DFT results

formula & space group & case & method & cell volume per atom [Å³ per atom] & experiment \\
\hline
Ga4La3Sn2 & #12 & - & PET-OMat-S (machine-learned potential) & 26 & - \\
GaAl6P2As5 & Imm2 & - & PET-OMAD-S (machine-learned potential) & 22 & - \\
Cd3PbSeTe3 & #156 & - & PET-OMat-S (machine-learned potential) & 37 & - \\
tetragonal lead titanate & #99 & - & DFT-HSE06 & 14 & volume = 12.63 Å³/atom (diffraction) \\
C2Ge6Si7Sn & #160 & under biaxial strain of +0.8% in the (0001) plane & PET-OMat-S (machine-learned potential) & 20 & - \\
Mo2WPt6Cu3 & Cmmm & -1% biaxial strain in the (001) plane & PET-OMat-S (machine-learned potential) & 15 & - \\
MgPd2SrZn & #119 & - & DFT-r2SCAN & 21 & - \\
CsF6HgSc & #149 & - & DFT (LDA) & 18 & - \\
Pd2PtV3 & #123 & uniaxial [110] strain of +2.4% & mBEEF & 14 & - \\
Bi6LaY5 & #12 & - & PET-MAD-S 1.6 (machine-learned potential) & 32 & - \\
Ag2CuAl & P4/mmm & - & EAM (force field) & 16 & - \\
HfAuAg & I4mm & - & DFT-r2SCAN & 18 & - \\
Mn6SnZn & #6 & P = 2 GPa & DFT-r2SCAN & 15 & - \\
Al2NbO8Ta & #8 & under biaxial strain of -2% in the (100) plane & DFT-PBEsol & 12 & - \\
Pd3Co4Ni & Pm & - & MACE-MPA-0 (machine-learned potential) & 13 & - \\
InPt2U & #139 & under biaxial strain of +1% in the (001) plane & MACE-MPA-0 (machine-learned potential) & 20 & - \\
Ni3Sb2 & #72 & under biaxial strain of -1% in the (001) plane & SevenNet-0 (machine-learned potential) & 16 & - \\
potassium tantalate & #221 & - & DFT-r2SCAN & 13 & volume = 12.69 Å³/atom (298 K, diffraction) \\
Cd4Hg3S6Se & #160 & - & DFT-PBEsol & 26 & - \\
Cl4In2NaTl & #10 & - & DFT-r2SCAN & 30 & - \\
D022 NbPd3 & I4/mmm & - & DFT-PBEsol & 15 & volume = 14.90 Å³/atom (diffraction) \\
O6Sc3V & #146 & - & SevenNet-l3i5 (machine-learned potential) & 12 & - \\
ordered Cd0.75Hg0.25Se & #6 & under biaxial strain of -3.6% in the (100) plane & DFT (LDA) & 27 & - \\
MgMn4Se2Te3 & #119 & FM state & DFT-PBEsol & 28 & - \\